Crystal, Space group, System, lab value, Method, Atomic volume [Å³ per atom]
TiSiO4 (titanium orthosilicate), P4_122, -, -, DFT (PBE), 20.8
PtPd3Si4, Pm, +2.4% biaxial strain in the (010) plane, -, PET-MAD-S 1.6 (machine-learned potential), 15.0
half-Heusler MnPtSn, F-43m, at 3 GPa, MnPtSn (F-43m) at ambient pressure: volume = 20.48 Å³/atom (diffraction), MACE-MPA-0 (machine-learned potential), 19.9
Al5Ga3N8, Pm, -, -, DFT (PBEsol), 10.8
CuAuZr2Hf2, C2/m, under biaxial strain of -4.5% in the (010) plane, -, DFT (PBEsol), 18.5
AgAu5, P2/m, under biaxial strain of +1.2% in the (001) plane, -, DFT (PBE), 18.1
Al2RbKGe2O8, P3, under biaxial strain of +2% in the (0001) plane, -, DFT (r2SCAN), 16.3
ZrGeSi4N8, Pm, -, -, PET-OMat-S+D3(BJ) (machine-learned potential), 11.8
matlockite-type SrFCl, -, -, volume = 19.74 Å³/atom (diffraction), vdW-DF2, 21.3
Cd2SeTe, R3m, under biaxial strain of +3% in the (0001) plane, -, DFT (PBE), 34.2
TaNbN2, Pmma, +0.5% uniaxial strain along [010], -, PET-OMat-S (machine-learned potential), 10.9
Ti3CaBa2O9, Cmmm, -, -, rigid-ion Morse (force field), 12.4